First-principles data

As measured, SnHgCu2Se4 (I-42m) has a band gap of 0.17 eV (tetragonal). stannite SnHgCu2Se4 was studied in B3LYP, where its calculated min. direct gap equals 0.561 eV.
Within HSE06@PBE, SnZrSrPbO6 in #216 (on the lattice of BaSrZrSnO6) is found to have a calculated min. direct gap of 4.700 eV.
Within HSE03, MgSr2TeO6 in P4/mmm (at 4 GPa) is found to have a calculated min. direct gap of 0.606 eV.
Within GLLB-SC, Si3GeSn2 in #119 (at 2 GPa) is found to have a calculated min. direct gap of 0.575 eV.
Experiment gives unstrained Cu2GeS3 (Cc) a band gap of 1.65 eV (powder, 295 K, quantum-efficiency edge). monoclinic Cu2GeS3 in Cc (+2% biaxial strain in the (001) plane, other dimensions held) was studied in AM05 (remark: doubtful: the gap is so narrow that the bands may be crossed or inverted), where its calculated min. direct gap equals 0.129 eV.
rosiaite (PbSb2O6) (+0.8% biaxial strain in the (10-10) plane) was studied in r²SCAN, where its calculated min. direct gap equals 3.016 eV.
B3NPAs in #156 was studied in HSE06, where its calculated min. direct gap equals 0.800 eV.
Measurements on Ca2ZnN2 (I4/mmm) find a smallest direct gap of 1.9 eV (crystalline Ca2ZnN2, powder). Ca2ZnN2 in I4/mmm was studied in HSE06@PBE, where its calculated min. direct gap equals 2.021 eV.
Within r²SCAN, the cadmium zinc sulfide Cd6ZnS7 in #119 is found to have a calculated min. direct gap of 1.752 eV.
Within PW91, the strontium calcium titanium oxide SrCaTi2O6 in #99 is found to have a calculated min. direct gap of 2.480 eV.
A nanosheet of PtSnS2Se2 (+1.6% biaxial strain in its plane) was studied in optB88-vdW, where its calculated min. direct gap equals 1.184 eV.
Experiment gives LiNbO3 (R3c) a smallest direct gap of 3.9 eV (single crystal, 298 K, direct transition). LiNbO3 in C2/c was studied in LDA, where its calculated min. direct gap equals 3.513 eV.
the yttrium fluoride YF3 in #221 was studied in HSE06, where its calculated min. direct gap equals 9.643 eV.
As2Sb2S3Te3 in #8 was studied in PBEsol, where its calculated min. direct gap equals 0.465 eV.
GaInSSe in #156 was studied in HSE06, where its calculated min. direct gap equals 1.532 eV.
Within vdW-DF-C09, SnPbTl2IBr5 in #47 is found to have a calculated min. direct gap of 0.530 eV.